thallium tin fluoride TlSnF3 [R-3] by HSE06 => calculated energy band gap 3.64 eV
CsAuSb [Cmce] by HSE06 => calculated energy band gap 1.14 eV
calcium rhodium boride CaRh2B [P6_222] by r2SCAN => calculated energy band gap 0.00 eV
half-Heusler BiLaPd by HSE06 with spin-orbit coupling => calculated energy band gap 0.23 eV [experimental value: band gap = 0.05 eV (polycrystal, thermal activation of resistivity above room temperature)]